First-principles data

crystal, symmetry, system, functional, remark, result, experiment
Ag2MgGeSe4, "I-4, tetragonal", neutral vacant Se site (Va_Se), r²SCAN+rVV10, -, change in total cell magnetization due to one vacancy 0.00 Bohr magnetons, -
BaNiAl4, Cmcm, "(010) surface, no spin", r2SCAN meta-GGA, perhaps lowered by a distortion, surface energy 0.54 J m-2, -
Ni3RhSi4, P21/m, -, r2SCAN meta-GGA, -, ΔH_f -0.56 eV/atom, -
Zr12Sn3RuO32, R3m, -, r2SCAN meta-GGA, -, ΔH_f -3.16 eV/atom, -
DyBi2O4Br, P4/mmm, -, r2SCAN meta-GGA, -, cell volume per atom 17.4 Å³ per atom, volume 17.17 Å³/atom (diffraction)
Ra2Ti3Nb4O18, "P21/c, monoclinic", -, HSE06 hybrid DFT, -, theoretical smallest direct gap 4.39 eV, -
Ag2MgGeS4, "Pc, monoclinic", -, "the study of doping limits (r²SCAN, against HSE06's band edges)", -, "Fermi-level limit for hole doping, measured upward from the top of the valence band 0.55 eV; depth of the n-type pinning level below the bottom of the conduction band 0.94 eV", -
CaLaIr4Ga4, "P4/mmm, tetragonal", -, r2SCAN meta-GGA, -, magnetic moment 0.00 μB per atom, -
ZnBe3Te4, "R3m, rhombohedral", -, r²SCAN+rVV10, -, modulus of elasticity in shear 37 GPa; Young modulus 91 GPa, -
Sc6Al2N, "Fm-3m, cubic", -, r2SCAN meta-GGA, -, theoretical density 3.22 g/cm³; signed distance to the hull of all other phases (positive above) 50 meV per atom; E_coh 4.76 eV/atom; electronic density of states at the Fermi level N(E_F) 0.90 per eV per atom, -
Ba2(O2)F2, "C2/m, monoclinic", -, "derived from r²SCAN, and from the RPA on the lowest face (on RPBE's orbitals, with r²SCAN's relaxation)", -, Griffith fracture toughness (RPA) 0.252 MPa √m, -
TaW7, Im-3m, "(211) surface, slab: large", r2SCAN meta-GGA, -, E_ads(Cl) from r2SCAN -2.78 eV, -
SrTiSi3O9, "P-6c2, hexagonal", -, r2SCAN meta-GGA, -, theoretical density 3.35 g/cm³; signed distance to the hull of all other phases (positive above) 8 meV per atom; E_coh 6.47 eV/atom, -
SrCu2S2, "I41/amd, tetragonal", -, r2SCAN meta-GGA, -, theoretical density 4.19 g/cm³; signed distance to the hull of all other phases (positive above) 42 meV per atom; E_coh 4.18 eV/atom, -
Ca2Nb2O7, P21, C on O's site, "r²SCAN, against HSE06's band edges", -, peak emission energy E_em of the defect 2.26 eV; classical capture barrier 1.10 eV, -
Cd3Zn2TeSe4, "Imm2, orthorhombic", H in an interstitial position (H_i), r²SCAN+rVV10, -, H–host binding energy for a single guest atom -1.85 eV; ΔV on adding one H atom 0.3 Å³; change in total magnetic moment of the cell on adding one H atom 1 Bohr magnetons, -